DFT results

1. Si₂GeN₄ (P2₁/m): HSE06@PBE calculated smallest direct gap 5.133 eV
2. cubic perovskite yttrium orthoaluminate (Pm3̄m): PBEsol harmonic average of the effective mass of holes over crystal directions 0.730 m_e, isotropic shear modulus μ (Hill approximation) 150.3 GPa, Young's modulus E in the Hill approximation 366.0 GPa, elastic constant C11 408.0 GPa, elastic constant C12 120.2 GPa
3. Nb₂O₅ (niobia) (Pmm2): GLLB-SC calculated smallest direct gap 4.043 eV; vs lab value: Nb2O5 (orthorhombic, Pbam): band gap = 3.5 eV
4. Ti2SiGe3 (C222): r²SCAN cell volume per atom 15.4 Å³ per atom
5. CuSbS₂O₈ (Pm): MACE-MPA-0 (machine-learned potential) (remark: without LO-TO splitting) top zone-centre optical mode 1138 cm-1
6. Fe₃TlTe₃ (P6₃/m): PBE DOS within ~0.4 eV of EF 0.655 states/eV per atom, spin polarisation near the Fermi level 37.19 %, largest local magnetic moment (spin contribution) 2.162 μB
7. NbSi₃C₄ (P3m1): MACE-MPA-0 (machine-learned potential) cell volume per atom 11.6 Å³ per atom
8. rock-salt VN (Fm-3m), on the lattice of VC: PBE elastic constant C44 122.5 GPa, largest local magnetic moment (spin contribution) 0.001 μB, Hill-averaged Poisson ratio 0.278, polycrystalline longitudinal sound velocity 8.926 km/s, vt (polycrystal) 4.952 km/s, θD from the mean sound velocity 790.7 K; vs lab value: VN (Fm-3m): C44 = 133 GPa (film, line-focus acoustic microscopy), Poisson's ratio = 0.256 (film, VRH average of measured elastic constants); unstrained VN (Fm-3m): Debye temperature = 420 K (calorimetric)
9. Cd₂SeTe (R3m), +3% biaxial strain in the (0001) plane, other dimensions held: bond-order (force field) strain energy 17.16 meV/atom, ⟨σ∥⟩ (tension positive) 2.753 GPa
10. MgCdCo4O6 (P3m1), +2.25% biaxial strain in the (0001) plane, other dimensions held: PBE total magnetic moment per atom 1.00 μB per atom
11. BaSrZr₂O₆ (Fm3̄m): LDA Hill-averaged Poisson ratio 0.256, polycrystalline longitudinal sound velocity 7.266 km/s, vt (polycrystal) 4.164 km/s, θD from the mean sound velocity 569.8 K
12. Sr2ZrSnO6 (P4/m): MACE-MPA-0+D3(BJ) (machine-learned potential) lowest optical phonon frequency at Γ (imaginary shown as negative) 49.02 cm-1